Calculated properties

When Zr2Mn2Co2SnPb (P-4m2) (1/1 SL) is calculated with DFT (PBEsol) (remark: not the ground state; doubtful: the cells may be in different spin or electronic states, so their differences needn't come from the stated change), the magnetic moment is 0.81 μB/atom. Experimentally, Fe2NiGa (F-43m) has a saturation moment per atom of 1.222 μB (inverse Heusler, Hg2CuTi type, SQUID magnetometry). When Fe2NiGa inverse Heusler alloy is calculated with WC, the magnetic moment is 1.18 μB/atom. When SmAgPb (P63mc) is calculated with PBEsol+SOC, the magnetic moment is 1.89 μB/atom. We ran TASK on SmScAs2 (R-3m) and found that its magnetic moment is 1.31 μB/atom. We ran r2SCAN meta-GGA on InCrFBrCl (Pmm2) (2/2 SL) and found that its magnetic moment is 0.80 μB/atom. When CoNiFeCu (Pmm2) (1/1 SL) is calculated with DFT-LDA, the magnetic moment is 1.15 μB/atom. We ran mBEEF on EuLiTeH (P4/nmm) and found that its magnetic moment is 1.75 μB/atom. We ran HSE06 hybrid DFT on Hf4Fe3Ir (P4/mmm) and found that its magnetic moment is 0.57 μB/atom. We ran r2SCAN meta-GGA on SrMgCoGa2 (P4/mmm) (remark: doubtful) and found that its magnetic moment is 0.22 μB/atom. When ordered Cr2As0.5P0.5 (P4/mmm) (1/1 SL) is calculated with MGGAC (remark: not the ground state), the magnetic moment is 2.04 μB/atom. When CoCu3 (I4/mmm) is calculated with DFT (PBEsol), the magnetic moment is 0.35 μB/atom. We ran TM on RuRhCo (Pmm2) and found that its magnetic moment is 0.64 μB/atom.